Benchmark for Na3ScSi2O7 (Pnma)

Volume. Calculations give 12.53 Å³/atom with DFT-r2SCAN. Experiment gives 12.60 Å³/atom (diffraction).